{"compound": "Ir-Pt-Cu compound Ir3PtCu4", "space_group": "C2/m, No. 12", "system": "Au_Cu defect (next to 6 Cu and 6 Ir), sublattice concentration 1/16", "method": "r2SCAN meta-GGA", "lattice parameter along the a axis [Å]": 7.445, "unit-cell edge length b [Å]": 7.521, "c [Å]": 5.317, "average distance from the dopant site to its 12 nearest neighbors [Å]": 2.725, "per-atom volume change ΔV/V0 [%]": 1.169}
{"compound": "K2H2VOF5", "space_group": "C2/c, No. 15", "method": "HSE12s", "calculated energy gap between occupied and unoccupied states [eV]": 4.797, "highest spin magnetic moment among all atomic sites [Bohr magnetons]": 1.647}
{"compound": "V-Mn-Al compound VMnAl2", "space_group": "F-43m, No. 216", "system": "(110)-oriented surface, 4.1 Å slab", "method": "r2SCAN meta-GGA", "remark": "doubtful", "magnetic moment [μB per atom]": 0.5}
{"compound": "iron silicide Fe3Si4", "space_group": "C2/m, No. 12", "system": "(001)-oriented surface, 8.9 Å slab", "method": "r2SCAN meta-GGA", "magnetic moment [μB per atom]": 0.7}
{"compound": "MgZnO2", "space_group": "P-421m", "system": "neutral Mg-on-Zn antisite (site 1 of 2), 32-atom cell", "method": "HSE06 hybrid DFT", "calculated maximum gap around the Fermi energy [eV]": 3.698, "calculated energy gap between occupied and unoccupied states [eV]": 3.698, "measured": "MgZnO2 (alloy, P63mc): band gap = 4.5 eV (film)"}
{"compound": "CaTi2IrO8", "space_group": "Cmmm", "system": "neutral O interstitial, 24-atom cell, from the pure elements", "method": "DFT (PBEsol)", "defect formation energy [eV]": 1.0}
{"compound": "Nb-Pd compound NbPd2", "space_group": "Immm, No. 71", "system": "(010)-oriented surface, 7.8 Å slab", "method": "PET-OMAD-S (machine-learned potential)", "surface energy γ [J m⁻²]": 2.4}
{"compound": "Ti2CoAl", "space_group": "I4/mmm", "system": "neutral Al-on-Co antisite, 32-atom cell", "method": "DFT (PBEsol)", "density of states N(E) averaged over approximately EF ± 0.4 eV [states/eV per atom]": 1.030, "spin polarization P close to the Fermi level [%]": 2.28, "total magnetization of the cell [Bohr magnetons]": 2.095, "highest spin magnetic moment among all atomic sites [Bohr magnetons]": 0.533}
{"compound": "scandium iridium nickel boride ScIr2NiB", "space_group": "P4/mmm, No. 123", "method": "HSE06 hybrid DFT", "density of states N(E) averaged over approximately EF ± 0.4 eV [states/eV per atom]": 0.152}
{"compound": "RuRhPt2Al4", "space_group": "P4mm", "system": "(110) surface, 4.3 Å film", "method": "r2SCAN+SOC", "remark": "doubtful", "density of states N(E) averaged over approximately EF ± 0.2 eV [states/eV per atom]": 0.549}
{"compound": "Hf5ZrCo4", "space_group": "P4/mmm", "method": "DFT (PBEsol)", "S-wave velocity of the polycrystalline material [km s⁻¹]": 2.102, "θD from the mean sound velocity [K]": 276.8}
{"compound": "Fe-Rh-Cu compound Fe2Rh3Cu", "space_group": "P-3m1, No. 164", "system": "(10-10)-oriented surface, 3.6 Å slab", "method": "DFT (PBEsol)", "WF [eV]": 4.7}
{"compound": "Ca-Ir-In compound Ca2Ir2In", "space_group": "P4/mbm, No. 127", "system": "(100)-oriented surface, 6.9 Å slab", "method": "r2SCAN meta-GGA", "average nearest-neighbor distance [Å]": 2.672, "distance between the top and bottom atomic planes of the slab [Å]": 6.082, "separation of the closest pair of atoms [Å]": 2.393}
{"compound": "lithium aluminum gallium oxide Li3AlGa2O6", "space_group": "Cm, No. 8", "system": "neutral V_O defect (site 3 of 4), periodic cell with 36 atoms", "method": "GW (G0W0@HSE06)", "calculated maximum gap around the Fermi energy [eV]": 4.127, "calculated energy gap between occupied and unoccupied states [eV]": 4.127}
{"compound": "tin zirconium sulfide SnZrS3", "space_group": "Pnma, No. 62", "system": "(010)-oriented surface, 3.7 Å slab", "method": "SG4", "valence band maximum below the vacuum level [eV]": 6.1}
{"compound": "Mn2AlSi", "space_group": "I4/mmm", "system": "(100) surface, 3.7 Å film", "method": "HISS", "highest spin magnetic moment among all atomic sites [Bohr magnetons]": 4.094}
{"compound": "zirconium molybdenum germanide ZrMoGe", "space_group": "Pnma, No. 62", "system": "(100)-oriented surface, 7.0 Å slab", "method": "DFT (PBEsol)", "density of states N(E) averaged over approximately EF ± 0.2 eV [states/eV per atom]": 0.765}
{"compound": "(100) Ag5F3Br2 surface", "space_group": "C2/m, No. 12", "system": "5.1 Å slab", "method": "HSEsol+SOC", "valence band maximum below the vacuum level [eV]": 6.9}
{"compound": "GeSb2Te4", "space_group": "R-3m, No. 166", "method": "DFT-LDA", "remark": "doubtful: it includes the strain energy of another functional's geometry", "heat of formation [eV atom⁻¹]": 0.0, "measured": "formation enthalpy = -0.1172 eV/atom (layered tetradymite-like, 298 K, silver-saturated, extrapolated from 455-505 K, EMF of galvanic cells)"}
{"compound": "Y-Zn-In compound Y2ZnIn", "system": "thin film exposing the (110) face, t ≈ 8 Å, outermost In atoms replaced with Cd", "method": "r2SCAN meta-GGA", "WF [eV]": 3.8}
{"compound": "titanium platinum sulfide TiPtS4", "space_group": "P-3m1, No. 164", "system": "neutral Ti_Pt defect, 36 atoms per supercell, pure elements as reference", "method": "rVV10", "defect formation energy [eV]": -2.4}
{"compound": "titanium ruthenium boride Ti2RuB2", "space_group": "P4/mbm, No. 127", "system": "(100)-oriented surface, 8.7 Å slab", "method": "r2SCAN+rVV10", "density of states N(E) averaged over approximately EF ± 0.2 eV [states/eV per atom]": 0.693}
{"compound": "zirconium titanium carbide ZrTi5C6", "space_group": "C2/m, No. 12", "system": "(010)-oriented surface, 9.3 Å slab", "method": "HSE06 hybrid DFT", "remark": "doubtful: it includes the strain energy of another functional's geometry", "surface energy γ [J m⁻²]": 4.0}
{"compound": "AgFeI4", "space_group": "I-4", "system": "Se substituting for I, 5% Se", "method": "DFT (PBEsol)", "remark": "not the ground state; doubtful: the moment doesn't fit the electron count, so bands are partly filled on this k-mesh", "total magnetization of the cell [Bohr magnetons]": 23.75, "highest spin magnetic moment among all atomic sites [Bohr magnetons]": 3.452}
{"compound": "L10 IrNb", "system": "Ga_Nb defect, sublattice concentration 1/16", "method": "DFT (PBEsol)", "density of states N(E) averaged over approximately EF ± 0.4 eV [states/eV per atom]": 0.799}
{"compound": "NaCr5Se8", "space_group": "C2/m", "method": "N12-SX", "calculated maximum gap around the Fermi energy [eV]": 1.312, "calculated energy gap between occupied and unoccupied states [eV]": 1.312, "highest spin magnetic moment among all atomic sites [Bohr magnetons]": 2.902}
{"compound": "MoCoNi2Si5", "space_group": "Imm2", "system": "(100) surface, 7.6 Å film", "method": "SevenNet-0 (machine-learned potential)", "surface energy γ [J m⁻²]": 1.4}
{"compound": "niobium vanadium boride NbV4B6", "space_group": "Cmmm, No. 65", "system": "Fe_V defect (site 2 of 2), sublattice concentration 1/16", "method": "HSE06 hybrid DFT", "remark": "doubtful: it includes the strain energy of another functional's geometry", "substitution energy E_sub [eV]": 2.1}
{"compound": "Ca-Cu-Zn-Al compound Ca2Cu4Zn3Al", "space_group": "P-4m2, No. 115", "method": "DFT (PBEsol)", "density of states N(E) averaged over approximately EF ± 0.4 eV [states/eV per atom]": 0.433}
{"compound": "europium rhodium aluminum silicide EuRhAl4Si2", "space_group": "P4/mmm, No. 123", "method": "r2SCAN meta-GGA", "density of states N(E) averaged over approximately EF ± 0.4 eV [states/eV per atom]": 0.439, "spin polarization P close to the Fermi level [%]": 49.41, "highest spin magnetic moment among all atomic sites [Bohr magnetons]": 6.459}
{"compound": "ScRu4Sn3", "space_group": "I4/mmm", "system": "(100) surface, 11.2 Å film", "method": "HSE06 hybrid DFT", "remark": "doubtful: it includes the strain energy of another functional's geometry", "surface energy γ [J m⁻²]": 1.8}
{"compound": "Ti-Rh-Zn compound TiRhZn", "space_group": "P-3m1, No. 164", "system": "(11-20)-oriented surface, 8.7 Å slab", "method": "optPBE-vdW", "density of states N(E) averaged over approximately EF ± 0.2 eV [states/eV per atom]": 0.693}